First-principles data

[r²SCAN+D3(BJ)] carbon diselenide (CSe2) (space group #64), under 4.5 GPa pressure (remark: without LO-TO splitting): highest zone-center phonon = 1311 cm-1
[MACE-MPA-0 (machine-learned potential)] Sc2Rh3In2 (space group #166): elastic constant C44 = 42.35 GPa, Poisson's ratio (Hill average) = 0.314, longitudinal speed of sound in a polycrystal = 4.654 km/s, transverse speed of sound in a polycrystal = 2.422 km/s, elastic Debye temperature = 304.8 K
[r2SCAN meta-GGA] ScRhPtAu (space group #47): formation energy = -0.85 eV/atom
[HISS] Sr2IrRhN2 (space group #47): volume = 18.3 Å³/atom
[r²SCAN+D3(BJ)] TiZrS3Se (space group #8): computed smallest direct gap = 0.519 eV
[AM05] delafossite copper indium oxide (space group #166): volume = 14.0 Å³/atom [experiment: volume 13.60 Å³/atom (diffraction)]
[BLYP] La2CdSi (space group #225): formation energy = -0.40 eV/atom
[LAK] Ag2PbCl4 (space group C2/m) (remark: doubtful: it includes the strain energy of another functional's geometry): formation energy = -1.11 eV/atom